Calculated properties

orthorhombic Al3As2InSb2 (Amm2, #38), cell parameters taken from GaAl3Sb2As2 by GGA-PBEsol => Debye temperature from elastic wave velocities 281.9 K
rhombohedral BiFeO3 (R3c), at 20 GPa by PBE0 => calculated band gap 3.7 eV
trigonal Bi3GeScTe7 (P3m1, #156) by LDA (remark: doubtful: it includes the strain energy of another functional's geometry) => ΔE_f -0.4 eV per atom
trigonal AlAs2Ga2P (P3m1, #156) by PET-MAD-S 1.6 (machine-learned potential) => lowest q = 0 optical phonon frequency ν_opt (minus sign if imaginary) 59.06 cm-1
PtCoSi4 (R-3m) by GGA-PBE => ΔE_f -0.4 eV per atom
tetragonal AlAs4Ga4Sb (I-4m2, #119) by SevenNet-l3i5 (machine-learned potential) => bulk modulus 58 GPa
trigonal CuO2Zn (P3m1, #156) by SevenNet-l3i5 (machine-learned potential) => average volume per atom 12 Å³ per atom
tetragonal CdFe2O4 (I41/amd, #141), applied [110]–[001] shear of +3% by r²SCAN => largest local spin magnetic moment μ_spin 4.081 μ_B, E(ε) − E(0) 2.364 meV/atom, shearing stress (τ) 2.126 GPa
KNbO3 (P4mm), +2.4% uniaxial strain along [100], other dimensions held by GGA-PBE => calculated minimum direct band gap 2.236 eV
rhombohedral LiNbS3 (R-3, #148), -1.5% strain applied along the [1-100] axis by PET-OMat-S (machine-learned potential) => average volume per atom 20 Å³ per atom
orthorhombic Fe3Ge8Ti (C222, #21) by LDA => density of states within about 0.4 eV of the Fermi energy 0.650 states/eV per atom, spin polarization around the Fermi energy -17.50 %, largest local spin magnetic moment μ_spin 1.129 μ_B
O3-type CrNaS2, (0001)-plane biaxial strain: -2% by GGA-PBEsol => cell parameter a 3.466 Å, c lattice constant 19.54 Å, calculated density 3.409 g/cm^3, mean distance to the closest neighbouring atom 2.487 Å, shortest center-to-vertex distance in the Cr coordination polyhedron 2.381 Å, first-shell Cr bond distance (max.) 2.381 Å [observed: unstrained CrNaS2 (caswellsilverite, R-3m): a = 3.55, c = 19.5 Å, density = 3.3 g/cm³ (calculated from cell, X-ray)]
tetragonal AsMo (I41md, #109), (001)-plane biaxial strain: -0.5% by GGA-PBE => average volume per atom 17 Å³ per atom
TiHf2NbSi4 (Pmmm) by RPBE => density of states within about 0.2 eV of the Fermi energy 0.521 states/eV per atom
tetragonal FeMnNi3Pd3 (P-4m2, #115), (001)-plane biaxial strain: +2% by GGA-PBEsol => out-of-plane strain ε_⊥ for the (001) orientation -2.339 %
C54-Si2Ti by GGA-PBE => average volume per atom 14 Å³ per atom [observed: volume = 14.14 Å³/atom (diffraction)]
chalcopyrite CdSnP2 (I-42d) by GGA-PBEsol => bulk modulus 65 GPa
monoclinic S7TeW4 (Cm, #8), under uniaxial strain of +1.6% in the [100] direction, other dimensions fixed by PET-MAD-S 1.6+D3(BJ) (machine-learned potential) => E(ε) − E(0) 3.482 meV/atom, uniaxial stress σ (positive in tension) 3.612 GPa
monoclinic Al3BN4 (Pm, #6) by GW (G0W0 from PBE) => calculated band gap 5.8 eV
ScInTe3 (P3m1) by r2SCAN+D3(BJ) => cell parameter a 4.334 Å, c lattice constant 10.65 Å, calculated density 5.199 g/cm^3, mean distance to the closest neighbouring atom 2.804 Å
rhombohedral FeNi2O6Sb (R3, #146), (0001)-plane biaxial strain: -1% by PET-OMat-S (machine-learned potential) => average volume per atom 11 Å³ per atom
trigonal GaInTe2 (P-3m1, #164) by PET-OMAD-S+D3(BJ) (machine-learned potential) => average volume per atom 30 Å³ per atom
rhombohedral AlAs5In4 (R3m, #160) by r²SCAN => cell parameter a 4.258 Å, c lattice constant 52.17 Å, calculated density 5.235 g/cm^3, mean distance to the closest neighbouring atom 2.582 Å
tetragonal MgPbSSe (P4/mmm, #123), cell parameters taken from PbCdSSe by r²SCAN (remark: doubtful: the gap is so narrow that the bands may be crossed or inverted) => calculated band gap 0.1 eV